First-principles data

Ti4FeIr5 (P4/mmm) was studied in r2SCAN, where its volume equals 15 Å³ per atom.
Within r2SCAN+rVV10, LaMgInSe3 (Cmcm) is found to have a volume of 30 Å³ per atom.
Within r2SCAN+U+rVV10, Na6NiI8 (Fm-3m) is found to have a volume of 34 Å³ per atom.
YCu8Al4 (I4/mmm) was studied in r2SCAN, where its volume equals 14 Å³ per atom.
Within r2SCAN+rVV10, C30H28S2 (P-1) is found to have a volume of 10 Å³ per atom. As measured, C30H28S2 (P-1) has a volume of 9.23 Å³/atom (123 K, diffraction).
Within r2SCAN, LiBa3RuIrO9 (P63mc) is found to have a volume of 14 Å³ per atom.
Ca2Au3Zn2 (C2/m) was studied in r2SCAN, where its volume equals 21 Å³ per atom.
La6Cu6O17 (P312) was studied in r2SCAN, where its volume equals 14 Å³ per atom.